First-principles data

Within PBEsol, Li2GeSe3 in Imm2 (remark: doubtful) is found to have a mean electronic relative permittivity of 6.316 and a long-wavelength refractive index (mean over directions) of 2.513.

Within PBEsol, tetragonal GaInCuNaTe₄ in I4̄ is found to have an elastic constant C13 of 32.81 GPa, an elastic constant C33 of 44.31 GPa, an elastic constant C44 of 12.46 GPa, a Poisson's ratio (Hill average) of 0.373, a longitudinal speed of sound in a polycrystal of 3.182 km/s and a transverse speed of sound in a polycrystal of 1.432 km/s.

2H-WSe₂ in P6₃/mmc (shear strain of +4.5% between the [112̄0] and [0001] directions) was studied in DD-r²SCANH, where its calculated band gap equals 1.51 eV. Measurements on unstrained WSe2 (2H, P63/mmc) find a band gap of 1.3 eV (time-resolved ARPES).

Within r2SCAN, tetragonal Sn₃Ge₂C in I4̄m2 (-2% uniaxial strain parallel to [001]) (remark: without LO-TO splitting) is found to have a highest zone-center phonon frequency of 443 cm⁻¹.

SrCaNi2Ag2Si4 in C222 was studied in MACE-MPA-0 (machine-learned potential), where its volume equals 18.0 Å³ per atom.

cubic GaPd₂Mg in Fm3̄m was studied in PET-OMAD-S (machine-learned potential), where its bulk modulus equals 127 GPa.

Within r2SCAN, orthorhombic PbSn₃Co₂ in Fmm2 (at 6 GPa) is found to have a volume of 17.8 Å³ per atom.

Within PET-OMAD-S (machine-learned potential), Cu2InGaSe2Te2 in C2 is found to have a lowest optical phonon at the zone centre (negative if imaginary) of 50.77 cm⁻¹.